Crystal & Space group & Method & Remark & Result & observed \\
\hline
U2Ir2Ge3Sb & Immm & PBE & - & calculated band gap 0.00 eV & - \\
trigonal Cs2F6Hf & P-3m1, #164 & HSE06 & - & calculated band gap 9.58 eV & - \\
LaLu2BiO6 & Pmc21 & r²SCAN & - & atomic volume 14.6 Å3/atom & - \\
orthorhombic Cr4F12K3 & Amm2, #38 & r2SCAN+U & - & formation energy from the elements -2.91 eV/atom & - \\
monoclinic NaO2Y & C2/c, #15 & r²SCAN & - & atomic volume 13.6 Å3/atom & volume = 13.62 Å³/atom (diffraction) \\
triclinic AgF12Sb2 & P-1, #2 & r2SCAN+rVV10 & - & decomposition energy per F2 released 2.52 eV per molecule; mass loss as F2 in the first decomposition step 2.5 % & - \\
orthorhombic BrF5Rb2Si & Pnma, #62 & r2SCAN+rVV10 & - & D_calc 3.69 g/cc; formation energy ΔEcp relative to the most competing phases 35 meV/atom; crystal binding energy relative to isolated atoms 4.46 eV/atom & - \\
Na2MnTeO6 & P-31c & r2SCAN+rVV10 & - & atomic volume 11.7 Å3/atom & - \\
rhombohedral Ca4S2SeTe & R-3m, #166 & r²SCAN & - & atomic volume 26.0 Å3/atom & - \\
trigonal AsRbS2Y2 & P-3m1, #164 & HSE06 & - & calculated Eg (direct) 2.35 eV & - \\
orthorhombic CsMnSe3Y & Cmcm, #63 & r²SCAN & - & formation energy from the elements -1.70 eV/atom & - \\
monoclinic Ca2O6ScTa & P21/c, #14 & r²SCAN & - & formation energy from the elements -3.50 eV/atom & - \\
tetragonal CaCuF4 & I4/mcm, #140 & r2SCAN+rVV10 & - & calculated band gap 2.34 eV & - \\
triclinic CdF6Fe & P-1, #2 & r2SCAN+U & - & max. atomic moment 3.35 μ_B; saturation magnetization 0.43 T; energy of the lowest non-ferromagnetic order relative to the ferromagnetic state 4 meV per magnetic atom & - \\
rhombohedral F3Rb & R-3m, #166 & PBE0 & - & calculated band gap 5.43 eV & - \\
rhombohedral Bi2CuFeO6 & R3, #146 & r2SCAN+U & - & formation energy from the elements -1.27 eV/atom & - \\
rhombohedral Hg3I2Te2 & R32, #155 & rev-vdW-DF2 & - & D_calc 7.14 g/cc; formation energy ΔEcp relative to the most competing phases 26 meV/atom & Hg3I2Te2 (monoclinic, C2/c): density = 7.508 g/cm³ (calculated from X-ray cell) \\
orthorhombic CoF3 & C2221, #20 & r2SCAN+U & - & formation energy from the elements -2.12 eV/atom & CoF3 (hexagonal, R-3c): formation enthalpy = -789.9 kJ/mol, or -2.047 eV/atom (298 K) \\
monoclinic AgF4Li2 & C2/c, #15 & r²SCAN & - & formation energy from the elements -2.35 eV/atom & - \\
C15 Ni2Sc & - & PBE & - & bulk elastic modulus 142 GPa & - \\
tetragonal CoCu2I4 & P-42m, #111 & r2SCAN+U+rVV10 & - & calculated band gap 1.28 eV & - \\
rhombohedral Al4MgNiS8 & R3m, #160 & r²SCAN & - & max. atomic moment 1.41 μ_B; saturation magnetization 0.00 T; energy of the lowest non-ferromagnetic order relative to the ferromagnetic state -33 meV per magnetic atom & - \\
monoclinic B4Fe3Mn & Pm, #6 & PBE & - & max. atomic moment 1.61 μ_B; saturation magnetization 1.00 T; absolute spin polarisation at the Fermi level 66 %; energy of the lowest non-ferromagnetic order relative to the ferromagnetic state 54 meV per magnetic atom & - \\
tetragonal BaFeLaMnO6 & I-4, #82 & r²SCAN & the magnetic order is undecided & max. atomic moment 3.79 μ_B; saturation magnetization 0.78 T; energy of the lowest non-ferromagnetic order relative to the ferromagnetic state 1 meV per magnetic atom & - \\